Task: estimate the DFT (r2SCAN) result for U2Mn3FeGe4 (C2/m).
Answer: average volume per atom 18.1 Å³/atom

Task: estimate the r²SCAN+rVV10 result for Li2(OH)I (Pnma).
Answer: average volume per atom 18.6 Å³/atom
Measurements on it find a volume of 19.12 Å³/atom (diffraction).

Task: estimate the r²SCAN+U result for TaMoCl7 (P42/mmc).
Answer: average volume per atom 28.5 Å³/atom

Q: What does r²SCAN+U give for Ni3MoO4(TeO3)2 (P2_12_12_1)?
A: The average volume per atom is 13.9 Å³/atom.
Experiment gives it a volume of 13.81 Å³/atom (293 K, diffraction).

Q: What does DFT-PBE give for NaBa2O (Cmme)?
A: The average volume per atom is 44.5 Å³/atom.

Task: estimate the r²SCAN+U result for RbFeCr2O8 (C2/m).
Answer: average volume per atom 16.0 Å³/atom

Task: estimate the DFT (r2SCAN) result for Mn3Ni4Al (P4/mmm).
Answer: average volume per atom 12.2 Å³/atom

Task: estimate the r²SCAN+U result for KNiO(PO4) (Pna2_1).
Answer: average volume per atom 12.6 Å³/atom

Q: What does r²SCAN+U give for Na5Al3Cr2O10 (C2/m)?
A: The average volume per atom is 9.7 Å³/atom.

Q: What does r²SCAN+rVV10 give for Y2CI2 (P-3m1)?
A: The average volume per atom is 27.0 Å³/atom.

Task: estimate the DFT (r2SCAN) result for LaFe12B6 (R-3m).
Answer: average volume per atom 10.7 Å³/atom

Task: estimate the DFT (r2SCAN) result for Cu3Si (I4/mmm).
Answer: average volume per atom 11.6 Å³/atom